- InBNP (P3m1), (11-20) surface, 6.8 Å film: PW91 electron affinity 4.28 eV
- VTiCN (R3m), Sn substituting for Ti, 14.3% Sn: r2SCAN density of states within about 0.4 eV of the Fermi level 0.430 states/eV per atom
- Cd1 Cl6 Cs2 Pb1 (#123): HSE06@PBE theoretical band gap 2.00 eV
- Al3 Ga3 La2 Pd1 Pt3 (#156): revTPSS (remark: doubtful: it includes the strain energy of another functional's geometry) energy of formation -0.90 eV per atom
- Hf1 Nb1 Te6 Zr1 (#8), 2D sheet, 1 layer: PBE+D3(BJ) cleavage energy 0.60 J/m²
- ordered In0.4Ga0.4Al0.2As (#160), (11-20) face, 8.4 Å film: r2SCAN electron affinity 3.89 eV
- Al5 As4 Ga1 Sb2 (#25): PBE mean electron mass 0.09 electron masses
- 3R-MoSe2, 2D sheet, 4 layers: PBE+D3(BJ) (remark: doubtful) ionization potential 4.77 eV
- Ga1 In1 O4 Zn1 (#160), substitutional Mg on the Zn site, 1 in 7: PBE theoretical widest gap near the Fermi level 1.252 eV, theoretical gap between filled and empty levels 1.252 eV [experiment: undoped Ga1 In1 O4 Zn1 (R-3m): band gap 3.27 eV (powder, optical gap)]
- tetragonal SrHfO3, (100) face, 8.6 Å film: PBEsol surface energy 1.34 J/m²
- Sn2Ge2Te3Se (Pm): LDA density of states within about 0.4 eV of the Fermi level 0.098 states/eV per atom, energy of mixing from SnGeSe2 and SnGeTe2 in the Pmn21 structure 17.75 meV/atom
- C1 Si1 (#187): HSE06@PBE theoretical band gap 2.61 eV [experiment: C1 Si1 (4H polytype, P63mc): band gap 3.26 eV]
- C1 N1 Ta1 Ti1 (#160), (11-20) face, 4.6 Å film: r2SCAN (remark: doubtful: it includes the strain energy of another functional's geometry) surface energy 3.34 J/m²
- In3AlP3Sb (Cm): PBEsol lattice constant a 7.241 Å, lattice constant b 4.193 Å, lattice constant c 14.00 Å, density 4.649 g/cm³, mean distance to the nearest neighbour 2.512 Å, mean distance from In to its 4 nearest neighbours 2.615 Å
- C (#227), substitutional B impurity, 1 in 54: PBEsol substitution energy 1.27 eV
- In2GaSb3 (I-4m2), (100) surface, 4.6 Å film: PBE+D3 ionization potential 4.71 eV
- 4H-Ag, (0001) face, 7.0 Å film: PBE+D2 (remark: doubtful: it includes the strain energy of another functional's geometry) surface energy 1.39 J/m² [experiment: Ag (Fm-3m): mean surface energy 1.14 J/m² (crystal-vapor)]
- S1 Te1 Ti1, neutral Te on the Ti site in a sheet, under +3% of biaxial strain in its plane, 36-atom cell: PBEsol density of states within about 0.4 eV of the Fermi level 0.394 states/eV per atom
- Ag1 Au1 F4 (#140), substitutional Na on the Ag site, 1 in 4: LDA (remark: doubtful) theoretical gap between filled and empty levels 0.662 eV
- AlGa3P2Br2, sheet: SevenNet-l3i5 (machine-learned potential) energy of formation -0.39 eV per atom
- B6 Sr1 (#221), (110) face, 8.9 Å film: PET-MAD-S 1.6 (machine-learned potential) surface energy 3.25 J/m²
- AsP (R3m): r2SCAN+D3(BJ) (remark: doubtful: it includes the strain energy of another functional's geometry) energy of mixing from As and P in the R-3m structure 43.77 meV/atom
- Ti6AgAu (Fm-3m), neutral Ti vacancy, 32-atom cell: PBE density of states within about 0.4 eV of the Fermi level 1.606 states/eV per atom, spin polarisation near the Fermi level -0.43 %, largest spin moment on one atom 0.583 μB
- Sc2InGaN4 (P21/m), Cd substituting for Ga, 1 in 4: SevenNet-0+D3(BJ) (machine-learned potential) substitution energy 1.56 eV